First-principles data

Crystal & Symmetry & System & Functional & Remark & Result & observed \\
\hline
LaScO3 & P3m1, no. 156 & - & DFT (PBEsol) & - & static dielectric constant 23.7 & LaScO3 (Pnma): static permittivity = 30 (298 K) \\
AlGaO3 & R-3, no. 148 & - & DFT (PBE) & - & computed smallest direct gap 4.245 eV & AlGaO3 (alloy, R-3c): band gap = 6.45 eV (film, XPS energy-loss onset) \\
Zr3W3Al2C4 & P3m1, no. 156 & - & optB86b-vdW & - & density of states within about 0.4 eV of the Fermi level 0.431 states/eV per atom & - \\
Rb2Cd2Cl3I3 & P-4m2 & on the lattice of Cs2Cd2Cl3I3 & DFT (PBE) & - & hole mass (harmonic mean over directions) 0.627 m_e & - \\
Mo2Se3Te & P3m1, no. 156 & biaxial ε∥ = -1.2%, (0001) plane & PBE+D3(BJ) & doubtful & mean electronic relative permittivity 15.69; long-wavelength refractive index (mean over directions) 3.961 & - \\
Ge2VSbTe5 & P3m1, no. 156 & - & rev-vdW-DF2 & - & magnetic moment 0.23 μB per atom & - \\
Mg2HgZnS4 & Cm & - & PBE0@PBE & - & computed smallest direct gap 3.370 eV & - \\
InAl2P3 & P3m1, no. 156 & biaxial ε∥ = -3.6%, (0001) plane & PET-OMAD-S (machine-learned potential) & - & energy relative to the unstrained cell 29.69 meV/atom; mean in-plane stress, positive in tension -6.267 GPa & - \\